DFT results

Compound & Symmetry & Case & Functional & Remark & Result & experiment \\
\hline
LaZn & Pm$\bar{3}$m & - & r2SCAN meta-GGA & - & mean atomic volume 26.5 Å3/atom & volume 26.37 Å³/atom (diffraction) \\
MnFe$_3$ & P4/mmm & - & DFT (PBEsol) & - & mean atomic volume 10.7 Å3/atom & - \\
GeSi$_2$O$_6$ & C2 & ε_[001] = -1.2%, uniaxial & DFT (PBE) & doubtful & reciprocal of the direction-averaged inverse hole effective mass 3.107 m₀ & - \\
Pb$_3$GeSn$_2$ & P3m1 & - & DFT (PBE) & - & near-Fermi-level density of states (DOS, window half-width ≈ 0.2 eV) 0.212 states/eV per atom & - \\
HfZr$_2$O$_6$ & P$\bar{3}$m1 & at a pressure of 4 GPa & SevenNet-l3i5 (machine-learned potential) & - & mean atomic volume 11.0 Å3/atom & - \\
Ni$_3$Sn$_2$Sb$_2$ & Cm & - & DFT (PBE) & - & near-Fermi-level density of states (DOS, window half-width ≈ 0.2 eV) 0.407 states/eV per atom & - \\
CdZnSSe & P3m1 & biaxial ε$_∥$ = -1%, (0001) plane & DFT (PBE) & doubtful & static relative permittivity 10.2 & - \\
FeCoB$_2$ & P2$_1$/m & - & MACE-MPA-0 (machine-learned potential) & - & mean atomic volume 7.8 Å3/atom & - \\
ZrN & P63/mmc & +1.5% biaxial strain in the (0001) plane & optB88-vdW & - & near-Fermi-level density of states (DOS, window half-width ≈ 0.2 eV) 0.254 states/eV per atom & - \\
ScGa$_2$AlO$_6$ & R3 & - & MACE-MPA-0 (machine-learned potential) & - & E$_f$ -2.67 eV per atom & - \\
Sn$_3$GeTe$_8$ & P2/m & - & PBE+D3(BJ) & - & theoretical density 6.800 g cm⁻³; ⟨d$_{NN}$⟩ 2.983 Å; lattice parameter along the a axis 9.138 Å; lattice parameter b 4.268 Å; unit cell dimension c 9.438 Å; β (conventional cell) 105.9 ° & - \\
Sn$_4$S$_7$Se & Cm & ε_[001] = -2%, uniaxial & PBE+D3(BJ) & - & computed minimum vertical band gap 1.082 eV & - \\
W2Si3Ge & Amm2 & +2.4% biaxial strain in the (001) plane & rSCAN & - & near-Fermi-level density of states (DOS, window half-width ≈ 0.2 eV) 0.095 states/eV per atom & - \\
MgSnN2 & P3m1 & - & HSE06 hybrid DFT & - & computed electronic band gap 0.63 eV & MgSnN2 (alloy, Fm-3m): band gap 2.3 eV \\
Ge$_2$PbC$_3$ & - & freestanding sheet, +2.4% in-plane biaxial strain & DFT (PBE) & doubtful & electron work function 3.98 eV & - \\
WMo2SnTe8 & - & sheet, +2.25% uniaxial strain in its plane, at right angles to a shortest lattice vector & PBE+D3(BJ) & - & resulting in-plane strain in the transverse direction -0.574 % & - \\